## SrRhGa (space group P4/nmm, tetragonal)
r²SCAN results
volume: 23.9 Å³/atom

## Sc₂RuTl (space group P4/mmm, tetragonal)
r2SCAN+rVV10 results
volume: 19.4 Å³/atom

## MgVIr₂ (space group Fm-3m, cubic)
GGA-PBEsol results
volume: 13.9 Å³/atom

## KPb2Cl5 (space group I4/mcm)
r2SCAN+rVV10 results
volume: 26.8 Å³/atom
expt.: KPb2Cl5 (P21/c): volume 27.44 Å³/atom (diffraction)

## HgCl2 (space group P-3m1)
HSE06+D3 results
volume: 24.9 Å³/atom
expt.: HgCl2 (Pnma): volume 27.37 Å³/atom (diffraction)

## HfCl2 (space group R-3m)
HSE06+D3 results
volume: 20.0 Å³/atom

## WPt (space group P4/mmm, tetragonal)
GGA-PBE results
volume: 15.6 Å³/atom

## Sr4P6N12Se (space group I-43m)
r²SCAN results
volume: 15.2 Å³/atom

## CuAl₂Te₃Cl (space group Cm, monoclinic)
HSE06+D3 results
volume: 28.1 Å³/atom

## La₅Sb₃Br (space group P6₃/mcm, hexagonal)
r2SCAN+rVV10 results
volume: 30.2 Å³/atom

## NaAg2TaS4 (space group Fmm2)
r2SCAN+rVV10 results
volume: 22.1 Å³/atom

## DyRh₃B₂ (space group P6/mmm, hexagonal)
r²SCAN results
volume: 13.1 Å³/atom